Calculations on rhombohedral Bi₂SeS₂ (R3̄m) (start: r²SCAN) with GW (G₀W₀@r²SCAN) yield a computed band gap of 1.35 eV.
With r²SCAN+rVV10, we obtain for the (110) surface of Hg3InI4 (Cmcm) a γ_surf of 0.24 J/m2.
With r²SCAN+rVV10, we obtain for tetragonal TaTe₄ (tantalum tetratelluride) (P4/mcc) an atomic volume of 29.4 Å^3/atom. Measurements on TaTe4 (P4cc) find a volume of 28.89 Å³/atom (diffraction).
With r²SCAN+rVV10, we obtain for a (112)-oriented surface of tetragonal AgCu₂GeTe₄ (I4̄2m) a γ_surf of 0.53 J/m2.